{"compound": "MgCdI3Cl", "system": "2D form", "method": "DFT (PBEsol)", "formation energy from the elements [eV atom⁻¹]": -1.13}
{"compound": "InTe", "space_group": "R3m", "system": "sheet, 1 layer", "method": "SevenNet-0 (machine-learned potential)", "remark": "doubtful: it includes the strain energy of another functional's geometry", "formation energy from the elements [eV atom⁻¹]": -0.35}
{"compound": "Al3GaN4", "space_group": "P3m1, No. 156", "method": "DFT (r2SCAN)", "remark": "doubtful: it includes the strain energy of another functional's geometry", "formation energy from the elements [eV atom⁻¹]": -1.35}
{"compound": "Hf2Ta2WC5", "space_group": "Imm2", "method": "PET-MAD-S 1.6 (machine-learned potential)", "formation energy from the elements [eV atom⁻¹]": -0.72}
{"compound": "tantalum monoboride (TaB)", "space_group": "Fm-3m, No. 225", "method": "PET-OMat-S (machine-learned potential)", "formation energy from the elements [eV atom⁻¹]": -0.68}
{"compound": "Li2AgP", "space_group": "P6_3/mmc, No. 194", "method": "revPBE", "remark": "doubtful: it includes the strain energy of another functional's geometry", "formation energy from the elements [eV atom⁻¹]": -0.48}
{"compound": "RuNiSi4", "space_group": "R-3m, No. 166", "method": "DFT (PBEsol)", "formation energy from the elements [eV atom⁻¹]": -0.41}
{"compound": "BaPbRuSnO6", "space_group": "I-4, No. 82", "method": "MACE-MPA-0 (machine-learned potential)", "formation energy from the elements [eV atom⁻¹]": -1.66}
{"compound": "In5AlSb6", "space_group": "Cm", "method": "DFT (PBE)", "formation energy from the elements [eV atom⁻¹]": -0.12}
{"compound": "FeB-type titanium monosilicide", "space_group": "Pnma, No. 62", "method": "DFT (LDA)", "remark": "doubtful: it includes the strain energy of another functional's geometry", "formation energy from the elements [eV atom⁻¹]": -0.84, "expt.": "formation enthalpy -39.2 kcal/mol (298 K)"}
{"compound": "B2PN", "space_group": "P-4m2, No. 115", "method": "DFT (PBE)", "formation energy from the elements [eV atom⁻¹]": -0.29}
{"compound": "BaCaZr2O6", "space_group": "Imm2, No. 44", "method": "MACE-MPA-0 (machine-learned potential)", "formation energy from the elements [eV atom⁻¹]": -3.36}
{"compound": "ScTiBiAlO6", "space_group": "R3, No. 146", "method": "DFT (PBEsol)", "formation energy from the elements [eV atom⁻¹]": -2.61}
{"compound": "CuZnSe2", "space_group": "R3m, No. 160", "method": "DFT (PBEsol)", "formation energy from the elements [eV atom⁻¹]": -0.36}
{"compound": "Li4CaPbTa4O14", "space_group": "Cmmm, No. 65", "method": "DFT (PBEsol)", "formation energy from the elements [eV atom⁻¹]": -2.68}
{"compound": "NbSiC2", "space_group": "P6_3mc, No. 186", "method": "PET-MAD-S 1.6 (machine-learned potential)", "formation energy from the elements [eV atom⁻¹]": 0.00}
{"compound": "HgZnSe2", "space_group": "P6_3mc, No. 186", "method": "DFT (PBE)", "formation energy from the elements [eV atom⁻¹]": -0.44}
{"compound": "TaSnS2Se2", "space_group": "P3m1, No. 156", "method": "PBE+D3(BJ)", "formation energy from the elements [eV atom⁻¹]": -0.65}
{"compound": "HgZn2Te3", "space_group": "P3m1, No. 156", "method": "DFT (PBEsol)", "formation energy from the elements [eV atom⁻¹]": -0.29}
{"compound": "B1 scandium mononitride", "method": "PET-OMAD-S (machine-learned potential)", "formation energy from the elements [eV atom⁻¹]": -2.11, "expt.": "formation enthalpy -68 kcal/mol (298 K)"}
{"compound": "CsRb3As4O8", "space_group": "Pm, No. 6", "method": "PBE+D3(BJ)", "formation energy from the elements [eV atom⁻¹]": -1.52}
{"compound": "1T-SnSSe", "method": "PET-MAD-S 1.6 (machine-learned potential)", "remark": "doubtful: it includes the strain energy of another functional's geometry", "formation energy from the elements [eV atom⁻¹]": -0.44}
{"compound": "2H-tantalum(IV) sulfide", "space_group": "P6_3/mmc, No. 194", "method": "r2SCAN+D3(BJ)-ATM", "formation energy from the elements [eV atom⁻¹]": -1.28, "expt.": "formation enthalpy -354 kJ/mol, or -1.223 eV/atom (powder, Kubaschewski's thermochemical tables)"}
{"compound": "WHf2MoSe8", "space_group": "Pmm2, No. 25", "method": "rev-vdW-DF2", "formation energy from the elements [eV atom⁻¹]": -0.80}